First-principles data

Task: estimate the rev-vdW-DF2 result for a sheet of InSbSe [Cm] (1 layer) (remark: doubtful).
Answer: ionization energy 5.33 eV

Q: What does r2SCAN meta-GGA give for Zn substituting for Al (site 2 of 3) in InAl3P4 [Pm] (1 in 12)?
A: The substitution energy is 1.66 eV.

Q: What does HSE06 hybrid DFT give for In substituting for Al (5-fold site) in Ca2Au4AgAl3 [C222] (1 in 9)?
A: The density of states within about 0.4 eV of the Fermi level is 0.348 states/eV per atom.

Task: estimate the LAK result for rhombohedral Ca1 Hf1 N2 [R-3m].
Answer: volume 13.2 Å³ per atom

Task: estimate the MACE-MPA-0 (machine-learned potential) result for Hf4AlP [I422] (remark: without LO-TO splitting).
Answer: highest zone-center phonon 233 cm⁻¹

Task: estimate the r2SCAN meta-GGA result for Zr8Ga4B3C [R-3m].
Answer: density 6.239 g/cm³, mean distance to the nearest neighbour 2.497 Å, lattice constant a 6.839 Å, lattice constant c 20.76 Å, mean distance from C to its 6 nearest neighbours 2.347 Å and mean distance from B to its 6 nearest neighbours 2.385 Å

Q: What does DFT (PBEsol) give for monoclinic Ag1 Ca1 Sr1 [C2/m]?
A: The volume is 33.6 Å³ per atom.

Q: What does DFT (PBEsol) give for a slab model of the (001) surface of Ca1 F6 In1 (t ≈ 13 Å, outermost F atoms replaced with Br)?
A: The work function is 7.70 eV.

Task: estimate the BLYP result for tetragonal Nb4 Ru1 V1(110) surface [P4/mmm] (slab thickness = 11.2 Å) (remark: doubtful: it includes the strain energy of another functional's geometry).
Answer: surface energy 1.71 J/m²

Task: estimate the HLE16 result for triclinic Cu1 Nb2 O6(100) surface [P-1] (slab thickness = 3.6 Å) (remark: not the ground state).
Answer: largest spin moment on one atom 0.478 μB

Task: estimate the DFT (PBEsol) result for monoclinic Ag2 S5 Sb2 Se1 [Cm].
Answer: density of states within about 0.4 eV of the Fermi level 0.397 states/eV per atom and energy of mixing from AgSbSe3 and AgSbS3 in the C2/m structure 6.302 meV/atom

Q: What does DFT-LDA give for monoclinic Ge4 S1 Se3 [P2_1]?
A: The computed widest gap near the Fermi level is 0.863 eV and the computed gap between filled and empty levels is 0.863 eV.
In the lab, GeS0.25Se0.75 (alloy, Pnma) shows a band gap of 1.27 eV (nanostructure, diffuse reflectance).

Q: What does PET-OMAD-S (machine-learned potential) give for trigonal Hf3 N4 Sc2(10-11) surface [P-3m1] (slab thickness = 10.8 Å)?
A: The surface energy is 2.27 J/m².

Q: What does r2SCAN meta-GGA give for Fe on the Ni site (FeNi) (next to 3 B and 10 Ni) in triclinic B1 Ni3 [P1] (1 in every 24 substituted) (remark: doubtful)?
A: The substitution energy is 0.20 eV.

Q: What does HSE06 hybrid DFT give for rhombohedral Mn1 Pt3 Sb8(0001) surface [R-3] (slab thickness = 7.4 Å) (remark: not the ground state)?
A: The computed band gap is 0.00 eV.

Q: What does r2SCAN+D3(BJ) give for trigonal Hf9 P1 Se20 Te9 Zr6 [P31m]?
A: The lattice constant a is 6.602 Å and the lattice constant c is 32.01 Å.

Q: What does r2SCAN+D3(BJ) give for trigonal Mo1 S3 Se1 V1 [P3m1]?
A: The density of states within about 0.4 eV of the Fermi level is 0.169 states/eV per atom, the spin polarisation near the Fermi level is -29.66 % and the largest spin moment on one atom is 1.074 μB.

Task: estimate the r2SCAN+rVV10 result for the (101) surface of Ti2Ni2Ga [P4/mbm] (9.6 Å film).
Answer: work function 3.70 eV

Task: estimate the PBE0 result for Ti on the Ga site (TiGa) in rhombohedral Ga1 S1 [R-3m] (dopant: Ti, 25%).
Answer: computed gap between filled and empty levels 0.000 eV

Q: What does LAK give for orthorhombic Ca2 Pb4 S1 Se3 Te2 [Pmmm]?
A: The volume is 31.6 Å³ per atom.

Q: What does DFT (PBEsol) give for La on the Y site (LaY) in monoclinic Ba1 F5 Y1 [C2/c] (1 in every 4 substituted)?
A: The substitution energy is 0.30 eV.

Task: estimate the r2SCAN meta-GGA result for Ge substituting for O (site 2 of 5) in β-MgMoO4 [C2/m] (1 in 32).
Answer: net spin moment of the cell 2 μB

Task: estimate the HSE06 hybrid DFT result for the (11-20) surface of LaAuSn [P63mc] (4.8 Å film).
Answer: electron affinity 3.38 eV

Task: estimate the DFT (PBEsol) result for hexagonal Al3 Cu1 Hf3 Ir2 [P-62m].
Answer: formation energy -0.76 eV per atom